Calculations on triclinic MgSc2MoO6 (#1) with r²SCAN+U yield a theoretical E_gap of 1.75 eV. Experimentally, CaMoO4 (I41/a) has a band gap of 3.79 eV (tetragonal scheelite, powder, UV-vis diffuse reflectance). Calculations on scheelite-type CaMoO4 (#88) with GW (G0W0@r²SCAN) yield a theoretical E_gap of 5.71 eV. With r²SCAN+U+rVV10, we obtain for tetragonal CsMn4Cl9 (#88) a theoretical E_gap of 4.43 eV. Calculations on trigonal Er2SiAt2 (#164) with r²SCAN+rVV10 (remark: 4f levels left out) yield a theoretical E_gap of 0.16 eV. With GW (G0W0@r²SCAN), we obtain for tetragonal Zn2SnSiP4 (#82) a theoretical E_gap of 2.06 eV. Experimentally, Cd0.5Ca0.5O (alloy, Fm-3m) has an optical gap of 2.83 eV. Calculations on tetragonal CaCdO2 (#123) with HSE06 hybrid DFT yield a theoretical E_gap of 1.79 eV. With HSE06 hybrid DFT, we obtain for monoclinic Na2Nb3F9 (#12) a theoretical E_gap of 2.23 eV. Experiment gives BaTi4O9 (Pmmn) a band gap of 3.7 eV. Calculations on orthorhombic BaTi4O9 (#59) with GW (G0W0@r²SCAN) yield a theoretical E_gap of 4.67 eV. With HSE06 hybrid DFT, we obtain for C13H10N2O3 (P-1) a theoretical E_gap of 2.66 eV. With HSE06 hybrid DFT, we obtain for trigonal BaLaIO6 (#149) a theoretical E_gap of 3.89 eV. In experiments on Sb2Se3 (Pnma), the band gap is 1.2 eV (300 K). With r²SCAN+rVV10, we obtain for Sb2Se3 (P21/c) a theoretical E_gap of 1.12 eV. With HSE06 hybrid DFT, we obtain for monoclinic Eu3Y(PO4)4 (#8) a theoretical E_gap of 3.26 eV.